(11$\bar{1}$) SrV(AsO$_4$)$_2$ surface (C2/m), O-terminated, with As, O and O beneath, from the bulk band edges / hybrid DFT (HSE06) / ionization energy 8.46 eV
(10$\bar{1}$) Ir$_3$Si$_5$ surface (P2$_1$/c), terminated by 4 Si, with Ir beneath, from the bulk band edges / DFT (r2SCAN) / ionization energy 5.06 eV
Sb2O(SO4)2 (P41212), (001) surface, ending in O over SbO, from the bulk band edges / hybrid DFT (HSE06) / ionization energy 7.74 eV
(10$\bar{1}$) Ba$_6$Si$_2$O surface (P2$_1$/c), Ba-terminated, with Ba and Ba beneath, from the bulk band edges / DFT (r2SCAN) / ionization energy 2.04 eV
Ba6Mg7F26 (Immm), (011) surface, ending in Ba (out of BaF2) over 2 F, from the bulk band edges / hybrid DFT (HSE06) / ionization energy 8.93 eV
(011) Sr$_2$InWO$_6$ surface (P2$_1$/c), terminated by half a plane of In, with O beneath, from the bulk band edges / r²SCAN+U / ionization energy 3.58 eV
(001) La$_{11}$Y$_5$O$_{24}$ surface (C2), LaO$_2$-terminated, with Y$_2$O$_2$, LaO$_2$ and LaO$_2$ beneath, from the bulk band edges / hybrid DFT (HSE06) / ionization energy 5.44 eV
(20$\bar{1}$) CoC$_2$O$_4$·2H$_2$O surface (C2/c), CoC$_2$O$_4$-terminated, with 2 H beneath, from the bulk band edges / r²SCAN+U+rVV10 / ionization energy 5.97 eV
(10$\bar{1}$) Ca$_2$CrHfO$_6$ surface (P2$_1$/c), O-terminated, with O and O beneath, from the bulk band edges / r²SCAN+U / ionization energy 5.59 eV
(102) ordered Hf$_{0.5}$Zr$_{0.5}$O$_2$ surface (P2$_1$), ZrO-terminated, with HfO beneath, from the bulk band edges / hybrid DFT (HSE06) / ionization energy 7.62 eV
(211) strontium metasilicate surface (Pm$\bar{3}$m), terminated by half a plane of O, with SrSiO beneath, from the bulk band edges / hybrid DFT (HSE06) / ionization energy 7.09 eV
(10$\bar{1}$1) RbYS$_2$ surface (R$\bar{3}$m), terminated by half a plane of Rb, with S beneath, from the bulk band edges / hybrid DFT (HSE06) / ionization energy 4.88 eV
(100) Gd$_3$ONSe$_2$ surface (C2/m), Se-terminated, with Gd beneath, from the bulk band edges / DFT (r2SCAN) / ionization energy 6.57 eV
(010) LuMoO$_4$ surface (C2/c), terminated by 2 O, with Lu beneath, from the bulk band edges / hybrid DFT (HSE06) / ionization energy 6.18 eV
Ca3IrO6 (P21/c), (010) surface, ending in O over O, from the bulk band edges / hybrid DFT (HSE06) / ionization energy 6.69 eV
ZnSO4 (Pnma), (110) surface, ending in O over O, from the bulk band edges / hybrid DFT (HSE06) / ionization energy 9.38 eV
(10$\bar{1}$0) SrMg$_2$N$_2$ surface (P$\bar{3}$m1), terminated by half a plane of Sr, with MgN beneath, from the bulk band edges / DFT (r2SCAN) / ionization energy 2.20 eV
Rb3Nb2Br9 (P63/mmc), (10-11) surface, ending in Br over Rb, from the bulk band edges / r²SCAN+rVV10 / ionization energy 4.59 eV
(10$\bar{1}$0) 6H hexagonal perovskite Ba$_3$Cr$_2$MoO$_9$ surface, terminated by 2 O, with Ba$_2$Cr$_2$O$_2$ beneath, from the bulk band edges / r²SCAN+U / ionization energy 4.29 eV
ZnFeIrO6 (P-31c), (0001) surface, ending in half a plane of Zn over 3 O, from the bulk band edges / hybrid DFT (HSE06) / ionization energy 6.64 eV
2H-WS2 (P63/mmc), (0001) surface, ending in S over W, from the bulk band edges / r²SCAN+rVV10 / ionization energy 5.29 eV [lab value: WS2 (R3m): ionisation energy 5.74 eV (film, 1 layer)]
Sr3CoIrO6 (R-3c), (11-20) surface, ending in 2 Sr over 2 O, from the bulk band edges / hybrid DFT (HSE06) / ionization energy 3.17 eV
(100) Sr(NO$_2$)$_2$·H$_2$O surface (P2$_1$), terminated by 2 O (out of O$_2$H), with 2 N (out of N$_2$O), O (out of N$_2$O), N, H (out of O$_2$H) and 2 O beneath, from the bulk band edges / DFT (r2SCAN) / ionization energy 7.38 eV
(10$\bar{1}$1) BaZnMnF$_6$ surface (P312), F-terminated, with F and Zn beneath, from the bulk band edges / hybrid DFT (HSE06) / ionization energy 6.77 eV